Calculated properties

cubic BaZrO3 (Pm-3m)
functional: QSGW
least direct gap by QSGW: 6.76 eV
measured: smallest direct gap 4.89 eV (cubic perovskite, UV-visible transmittance)

In₅SnSb₃Te (P1)
functional: QSGW
least direct gap by QSGW: 0.29 eV